Calculated properties

Formula; Symmetry; Case; experimental value; Theory; Remark; Result
Sr2Ta2O7; Cmc21; +1% biaxial strain in the (001) plane; unstrained Sr2Ta2O7 (Cmc21): volume = 13.84 Å³/atom (diffraction); PBEsol; -; volume 14.1 Å³/atom
ordered In0.6Al0.4As0.6Sb0.4; Imm2; -; -; PET-OMat-S (machine-learned potential); -; lowest optical phonon at the zone centre (negative if imaginary) 39.22 cm⁻¹
CsScSSe; R3m; -; -; HSE06; -; bulk modulus 45 GPa
C4H16Cl6N2Pt; Immm; -1.6% axial strain in the [100] direction; -; r2SCAN+D3(BJ); -; "lattice constant a 6.842 Å; lattice constant b 10.02 Å; lattice constant c 11.12 Å; density 2.179 g/cm³; mean distance to the nearest neighbour 1.374 Å; shortest distance from Pt to its first shell of neighbours 2.332 Å"
AuSnBi; Cm; -; -; PET-OMat-S (machine-learned potential); doubtful; formation energy -0.08 eV/atom
Tl2MnSnTe4; I-42m; -; -; LDA; -; largest spin moment on one atom 4.643 μB
CaTiSeO6; P-31m; -; -; PBEsol; -; formation energy -1.92 eV/atom
Mg2Al2Se5; P-3m1; at 3 GPa; -; rev-vdW-DF2; -; hole mass (harmonic mean over directions) 0.595 m_e
Rb2Cu2TiS4; P4_2/mcm; -; -; PBEsol; doubtful; hole mass (harmonic mean over directions) 1.155 m_e
VSn; P6/mmm; -1% biaxial strain in the (10-10) plane; -; r²SCAN; -; "lattice constant c 4.577 Å; density 7.234 g/cm³; mean distance to the nearest neighbour 2.719 Å; shortest distance from V to its first shell of neighbours 2.692 Å; longest distance from V to its first shell of neighbours 2.775 Å; strain normal to the (10-10) plane 0.632 %"
Mn3Fe3Co2Ni2; P4mm; -2.25% biaxial strain in the (001) plane; -; SOGGA; doubtful; magnetic moment 0.68 μB/atom
Cs2YScSe4; P-3m1; biaxial ε_∥ = +2.4%, (11-20) plane; -; HSE06; -; volume 31.8 Å³/atom